DFT results

crystal & space group & case & theory & remark & result & experiment \\
\hline
CrTi2ZrN4 & R3m & (11-20) surface, 6.1 Å film & HISS & doubtful: this k-mesh is coarse for a metal & work function φ 3.04 eV & - \\
ZrPd$_2$Zn$_2$ (101) & P4/mbm, tetragonal & 10.6 Å thick layer & BEEF-vdW & doubtful: it includes the strain energy of another functional's geometry & surface energy 1.39 J/m^2 & - \\
MoSeTe & Pnnm, orthorhombic & nanosheet, 1-layer & OFR2 & - & electron affinity 3.63 eV & - \\
δ-platinum dibismuthide & - & - & r2SCAN meta-GGA & - & cell volume per atom 26.9 Å³ per atom & PtBi2 (Pa-3): volume = 25.09 Å³/atom (diffraction) \\
Cs$_2$TcBr$_6$ & Fm-3m, cubic & - & TM & - & calculated band-gap energy 0.00 eV & - \\
La6SnP2Se3 & P-1 & S substituting for Se (site 1 of 2), 1 in 9 & r2SCAN meta-GGA & - & D(E) averaged from about 0.4 eV below to about 0.4 eV above E$_F$ 0.360 states/eV per atom & - \\
Rb$_2$RhF$_6$ & P-3m1, trigonal & - & SevenNet-l3i5 (machine-learned potential) & - & cell volume per atom 17.6 Å³ per atom & - \\
CdZn$_2$O$_3$ (010) & Cc, monoclinic & 5.0 Å thick layer & DFT (PBEsol) & - & surface energy 0.98 J/m^2 & - \\
Mg$_6$Si$_2$N (111) & Fm-3m, cubic & 19.5 Å thick layer & DFT (PBEsol) & - & D(E) averaged from about 0.2 eV below to about 0.2 eV above E$_F$ 0.313 states/eV per atom & - \\
Hf$_6$TiN$_7$ & I4/mmm, tetragonal & - & HSE06 hybrid DFT & - & D(E) averaged from about 0.4 eV below to about 0.4 eV above E$_F$ 0.281 states/eV per atom & - \\
In$_2$AlF$_6$ (010) & C2/m, monoclinic & 14.5 Å thick layer & r2SCAN meta-GGA & doubtful & work function φ 5.61 eV & - \\
lithium aluminum selenide (110) & I-42d, tetragonal & 10.3 Å thick layer & r2SCAN meta-GGA & - & surface energy 0.55 J/m^2 & - \\
LaRuIn$_5$ & P4/mmm, tetragonal & neutral In antisite on the Ru site (In$_\text{Ru}$), 28-atom supercell, referenced to the pure elements & r2SCAN meta-GGA & - & formation enthalpy 1.02 eV & - \\
TiNi$_5$ (010) & Cmmm, orthorhombic & 10.5 Å thick layer & DFT-LDA & - & work function φ 4.48 eV & - \\
YCuP & I4$_1$md, tetragonal & - & WC & - & D(E) averaged from about 0.2 eV below to about 0.2 eV above E$_F$ 0.444 states/eV per atom & - \\
V$_5$Al & C2/m, monoclinic & substitutional Nb impurity at the vanadium site (Nb$_\text{V}$) (site 1 of 3), 1 out of 20 & r2SCAN meta-GGA & - & D(E) averaged from about 0.4 eV below to about 0.4 eV above E$_F$ 1.003 states/eV per atom & - \\
CaMnF$_6$ & C2/m, monoclinic & - & TM & - & max. atomic spin moment m$_s$ 2.667 μB & - \\
ScHfPd$_4$Ga$_2$ & P-6m2, hexagonal & substitutional Zr impurity at the Hf site (Zr$_\text{Hf}$), 1 out of 4 & SevenNet-l3i5 (machine-learned potential) & - & substitution energy -0.06 eV & - \\
LiMoOsAl & F-43m, cubic & substitutional Cd impurity at the Al site (Cd$_\text{Al}$), 1 out of 8 & v2-sregTM & - & D(E) averaged from about 0.4 eV below to about 0.4 eV above E$_F$ 0.326 states/eV per atom & - \\
MgZrZn2 & Fm-3m & (110) surface, 16.1 Å film & r2SCAN+D3(BJ) & - & work function φ 4.34 eV & - \\
Rb2TiBr4I2 & C2/m & (010) surface, 7.5 Å film & AM05 & - & ionization energy 5.81 eV & - \\
Ga6PAs5 & C2 & (100) surface, 17.9 Å film & HSE06 hybrid DFT & - & ionization energy 5.37 eV & - \\
Hf3SSe3Te2 & P3m1 & neutral Te vacancy (site 1 of 2), 36-atom cell & r2SCAN+SOC & - & D(E) averaged from about 0.4 eV below to about 0.4 eV above E$_F$ 0.256 states/eV per atom & - \\
LaPtGe$_2$ (001) & Cmcm, orthorhombic & 8.8 Å thick layer & HSE06 hybrid DFT & doubtful: it includes the strain energy of another functional's geometry & surface energy 1.02 J/m^2 & - \\
BaCo$_2$N$_2$ (101) & I4/mcm, tetragonal & 10.0 Å thick layer & HSE06 hybrid DFT & - & calculated band-gap energy 0.00 eV & - \\
Zr$_2$Zn$_3$Al$_3$ & Pmmm, orthorhombic & - & r2SCAN meta-GGA & - & D(E) averaged from about 0.4 eV below to about 0.4 eV above E$_F$ 0.274 states/eV per atom & - \\
MgPd2Cu & P4/mmm & neutral Cu-on-Pd antisite, 32-atom cell & HSE06 hybrid DFT & - & D(E) averaged from about 0.4 eV below to about 0.4 eV above E$_F$ 0.204 states/eV per atom & - \\
Zn$_3$Se$_2$Te & I-4m2, tetragonal & substitutional Bi impurity at the Se site (Bi$_\text{Se}$), 1 out of 10 & r2SCAN meta-GGA & - & unit-cell edge length a 4.169 angstrom; c 17.34 angstrom; average bond length at the dopant site (4 nearest neighbors) 2.672 angstrom; relative variation of the volume per atom 2.102 % & - \\
Pd7Cu5 & C2/m & (100) surface, 3.6 Å film & HSE12s & doubtful & D(E) averaged from about 0.2 eV below to about 0.2 eV above E$_F$ 0.526 states/eV per atom & - \\
HfZrNi4 & F-43m & neutral Zr vacancy, 24-atom cell, from the pure elements & HSE06 hybrid DFT & doubtful: it includes the strain energy of another functional's geometry & formation enthalpy 0.18 eV & - \\
Ag$_3$TeS$_3$ (001) & P2$_1$/m, monoclinic & 8.1 Å thick layer & DFT (PBEsol) & - & surface energy 0.40 J/m^2 & - \\
LaScNi2Ga2 & P-3m1 & - & SOGGA & - & D(E) averaged from about 0.2 eV below to about 0.2 eV above E$_F$ 0.894 states/eV per atom & - \\